First-principles data

Q: What does PBEsol give for rhombohedral Zn4CdS5 [No. 160]?
A: The unit-cell edge length a is 3.842 Å, the c is 47.59 Å, the theoretical density is 4.375 g/cc, the mean nearest-neighbor separation is 2.336 Å, the d_min(Cd–first shell) is 2.467 Å and the maximum first-shell Cd–neighbour separation r_max is 2.507 Å.

Task: estimate the PBEsol result for NiAs-type titanium monotelluride.
Answer: unit-cell edge length a 3.602 Å, c 7.226 Å, theoretical density 7.179 g/cc and mean nearest-neighbor separation 2.754 Å
Experiment gives TiTe (P63/mmc) a = 3.842, c = 6.403 Å (hexagonal).

Q: What does PBE+D3(BJ) give for trigonal W2SSe3 [No. 156] (-0.5% uniaxial strain along [1-100])?
A: The unit-cell edge length a is 3.236 Å, the c is 12.63 Å, the theoretical density is 9.200 g/cc, the mean nearest-neighbor separation is 2.491 Å, the d_min(S–first shell) is 2.415 Å and the maximum first-shell S–neighbour separation r_max is 2.419 Å.

Q: What does PBE give for monoclinic GaInPSb [No. 6] (+1.5% biaxial strain in the (001) plane)?
A: The unit-cell edge length a is 7.194 Å, the lattice constant b is 4.334 Å, the c is 7.367 Å, the theoretical density is 4.876 g/cc, the mean nearest-neighbor separation is 2.553 Å and the d_min(Ga–first shell) is 2.432 Å.

Task: estimate the PBE+D3(BJ) result for hexagonal ReMoS2Te2 [No. 187].
Answer: unit-cell edge length a 3.374 Å, c 12.64 Å, theoretical density 8.011 g/cc and mean nearest-neighbor separation 2.553 Å

Q: What does PBE give for orthorhombic Ir5Mn2GeP2 [No. 55]?
A: The unit-cell edge length a is 9.096 Å, the lattice constant b is 9.173 Å and the c is 3.498 Å.

Q: What does PBE+D3(BJ) give for monoclinic Bi2Sb2As3Br3 [No. 8]?
A: The unit-cell edge length a is 15.18 Å, the lattice constant b is 4.053 Å, the c is 9.179 Å, the theoretical density is 6.621 g/cc, the mean nearest-neighbor separation is 2.751 Å and the β (conventional cell) is 90.70 °.

Q: What does r2SCAN give for monoclinic W3Nb2TaC5 [No. 8]?
A: The unit-cell edge length a is 5.417 Å, the lattice constant b is 9.405 Å, the c is 5.368 Å, the theoretical density is 12.66 g/cc, the mean nearest-neighbor separation is 2.121 Å and the β (conventional cell) is 110.2 °.

Task: estimate the rev-vdW-DF2 result for hexagonal Mo3W2NbS6Se6 [No. 189] (+3% uniaxial strain along [0001]).
Answer: unit-cell edge length a 5.648 Å, c 12.91 Å, theoretical density 6.586 g/cc, mean nearest-neighbor separation 2.482 Å, d_min(W–first shell) 2.426 Å and maximum first-shell W–neighbour separation r_max 2.426 Å

Q: What does rev-vdW-DF2 give for orthorhombic chromium sulfide bromide (CrSBr) [No. 59]?
A: The unit-cell edge length a is 3.522 Å, the lattice constant b is 4.708 Å, the c is 7.978 Å, the theoretical density is 4.116 g/cc and the mean nearest-neighbor separation is 2.422 Å.
When it is measured, a = 3.513, b = 4.746, c = 7.917 Å (single crystal, 15 K, synchrotron single-crystal X-ray diffraction, on the paper's own axes) and the density is 4.148 g/cm³ (single crystal, 100 K, X-ray density, single-crystal X-ray diffraction).

Task: estimate the PBE result for monoclinic Si5GeP8 [No. 6] (-1.5% biaxial strain in the (010) plane).
Answer: unit-cell edge length a 9.463 Å, lattice constant b 3.623 Å, c 9.486 Å, theoretical density 2.710 g/cc, mean nearest-neighbor separation 2.238 Å and d_min(Ge–first shell) 2.323 Å

Q: What does PBE give for rhombohedral BiNbLi2O6 [No. 148]?
A: The unit-cell edge length a is 5.266 Å, the c is 14.46 Å, the theoretical density is 5.905 g/cc, the mean nearest-neighbor separation is 1.988 Å, the d_min(O–first shell) is 1.969 Å and the maximum first-shell O–neighbour separation r_max is 2.136 Å.